We ran r²SCAN+rVV10 on a (01-12) slab of alpha-trimagnesium diantimonide and found that its γ_surf is 0.56 J m-2. When Ta2WMo2O14 [C2/m] is calculated with r²SCAN+rVV10, the cell volume per atom is 14.4 Å³/atom. We ran r2SCAN on a (1 1 0) slab of SrCa(SO4)2 [P-1] and found that its γ_surf is 0.38 J m-2. When Na2Sr4(O2)5 [P21/c] is calculated with r2SCAN, the modulus of rigidity is 23 GPa and the Young's modulus (Y) is 61 GPa. We ran HSE06 on Cd2BeTe2I2 [C2] and found that its calculated minimum direct band gap is 2.54 eV. We ran r2SCAN on TaWB [P3m1] and found that its K_0 is 264 GPa. We ran r2SCAN on Hf9Al4C6 [C2/m] and found that its magnetic moment is 0.00 μ_B/atom. When the (0001) surface of PbSb2O6-type SrSb2O6 [P-31m] is calculated with r²SCAN+rVV10, the ionization potential (IP) is 4.99 eV. When a (01-12) slab of LuScO2 [R-3m] is calculated with r2SCAN, the work function is 2.48 eV. When a neutral vacant N site in Li2TiN2 [Ibca] (N-rich) is calculated with r2SCAN, the ΔE_f is 4.11 eV. We ran r2SCAN on a (10-10) slab of Sr3BiCuTi3O12 [R3c] (on: anion) and found that its energy of adsorption E_ad of H bound to an anion is -2.26 eV. We ran r2SCAN on NbPd2 [I4/mmm] and found that its formation energy from the elements is -0.39 eV atom⁻¹. When a neutral Ta vacancy in Yb2AlTaO6 [P21/c] (Ta-rich) is calculated with r2SCAN, the ΔE_f is 0.15 eV. We ran HSE06 with spin-orbit coupling on chalcopyrite silver aluminum ditelluride and found that its calculated E_g is 1.92 eV. Experiment gives it a band gap of 2.27 eV (300 K, room-temperature measurement quoted from Tell et al.). We ran r2SCAN on ScHf2TaCo4Sb4 [P-42m] and found that its magnetic moment is 0.00 μ_B/atom. When Ac6AsS5 [P-3m1] is calculated with r2SCAN, the calculated density is 7.57 g/cm³, the decomposition energy ΔE_d (compound minus competing phases) is 6 meV per atom, the atomization energy per atom is 5.45 eV atom⁻¹ and the density of states at the Fermi level is 0.44 per eV per atom. When titanium trialuminide [I4/mmm] is calculated with r2SCAN, the modulus of rigidity is 97 GPa and the Young's modulus (Y) is 227 GPa. When TiAl3 (D0_22, I4/mmm) is measured, the Young's modulus is 215.7 GPa. When TiAl3 (tI8, I4/mmm) is measured, the shear modulus is 93 GPa (polycrystal, average of single-crystal constants). We ran r²SCAN+D4 on Sb2Po3 [C2/m] and found that its calculated density is 8.18 g/cm³, its decomposition energy ΔE_d (compound minus competing phases) is -6 meV per atom and its density of states at the Fermi level is 0.01 per eV per atom. We ran r2SCAN on CaSn2Te3 [P4/mmm] and found that its formation energy from the elements is -0.81 eV atom⁻¹. When LiMnPd14S16 [Cm] is calculated with r2SCAN, the cell volume per atom is 17.4 Å³/atom. We ran r2SCAN on LiMgZnAlS4 [Pc] and found that its electron density-of-states effective mass is 0.30 m₀, its m*_DOS,h is 2.44 m₀, its minimum interband spacing to the next-higher band over near-edge electron states is 0.62 eV, its smallest principal value of the conduction-band effective mass tensor is 0.29 m₀, its maximum directional electron effective mass is 0.33 m₀ and its abs(E_c↑ − E_c↓) is 0.00 eV. When pyrochlore Bi2Sn2O7 [Fd-3m] is calculated with HSE06, the formation energy from the elements is -1.42 eV atom⁻¹. We ran r2SCAN on NbV27S48 [C2/m] and found that its max. atomic moment is 1.77 μ_B, its saturation magnetisation μ_0M_s is 0.38 T, its magnitude of the spin polarization at the Fermi level is 100 % and its min(E_non-FM) − E_FM is 5.8 meV per magnetic atom. When CaPtSiO5 [P-1] (compare: mixture) is calculated with RPBE, the volume V from the Hammer–Hansen–Nørskov functional (RPBE) is 12.45 Å³/atom and the RPBE formation energy is -1.842 eV atom⁻¹.